Simulation summary

GaNi₂Pd₈ in #12 (spin-paired calculation) was studied in OFR2 (remark: doubtful: it includes the strain energy of another functional's geometry), where its total energy relative to the FM-initialised calculation equals 98.61 meV per Ni atom.
CrSn2 in P6222 (-1.5% biaxial strain in the (0001) plane) was studied in r²SCAN, where its net magnetization equals 1.29 μB per atom.
When Ga0.2In0.8N (alloy, P63mc) is measured, the band gap is 0.98 eV (film, 10 K, photoluminescence). In4GaN5 in I4/m (+1.6% uniaxial strain along [100], other dimensions held) was studied in r²SCAN, where its theoretical electronic band gap equals 0.44 eV.
Within PBEsol, Mn8C in Fm-3m (remark: doubtful) is found to have a DOS within ~0.2 eV of E_F of 1.017 states/eV per atom, a degree of spin polarisation around E_F of -16.11 %, a Hill-averaged shear modulus G_H of 112.5 GPa, a VRH Young's modulus of 286.6 GPa, a second-order elastic constant C11 of 293.4 GPa and a second-order elastic constant C12 of 169.8 GPa.
Within SevenNet-0 (machine-learned potential), Ba₆O₈Sn in #225 (at the lattice parameters of Sr₆SnO₈) is found to have a polycrystalline longitudinal sound velocity of 5.647 km/s, a transverse acoustic velocity v_T in polycrystalline form of 2.435 km/s and an elastic Debye temperature θ_D of 313.8 K.
Ca5Ga2P4 in Cmce (at 8 GPa) was studied in LDA, where its DOS within ~0.4 eV of E_F equals 0.212 states/eV per atom.
Ca2OsBiO6 in R-3 (-1% biaxial strain in the (0001) plane) was studied in r²SCAN, where its average volume per atom equals 13.7 Å³ per atom.
Within SevenNet-0 (machine-learned potential), AuFe₂Ni₄Pd in #123 is found to have a Hill-averaged shear modulus G_H of 38.88 GPa, a VRH Young's modulus of 105.6 GPa, a second-order elastic constant C11 of 149.1 GPa, a second-order elastic constant C12 of 96.02 GPa, a second-order elastic constant C13 of 120.5 GPa and a second-order elastic constant C33 of 158.3 GPa.
RbS₂V in #166 was studied in PBEsol, where its D_calc equals 3.982 g/cm3, its average nearest-neighbor distance ⟨d_NN⟩ equals 2.631 Å, its unit-cell parameter a equals 3.638 Å, its cell length c equals 21.88 Å and its average distance from the V site to its 6 nearest neighbors equals 2.448 Å.
Co₅Fe₂Ni in #139 was studied in LDA, where its average volume per atom equals 10.1 Å³ per atom.
PbHgTe2 in P4/mmm was studied in vdW-DF2, where its formation energy from the elements equals 0.00 eV/atom.
As₂BiO₁₀Ta in #42 (at 8 gigapascals) was studied in SevenNet-0 (machine-learned potential), where its average volume per atom equals 11.8 Å³ per atom.
Within HSE06, InLaSe₂ in #160 is found to have a theoretical electronic band gap of 1.71 eV.
Within PBEsol, PtRh₆ in #12 ([010] axis strained uniaxially by +0.8%) is found to have an average volume per atom of 13.8 Å³ per atom.
Within vdW-DF-C09, Al₄BaCaSe₄Te₄ in #21 is found to have an average volume per atom of 29.7 Å³ per atom.
Within r2SCAN+D3(BJ), Ni₂SSe₃ in #12 (ordered C2/m structure with 29% unlike-atom pairs) is found to have a D_calc of 6.229 g/cm3, an average nearest-neighbor distance ⟨d_NN⟩ of 2.330 Å, a unit-cell parameter a of 11.50 Å, a unit-cell parameter b of 3.495 Å, a cell length c of 11.43 Å and an angle between the a and c axes of the conventional cell of 116.3 degrees.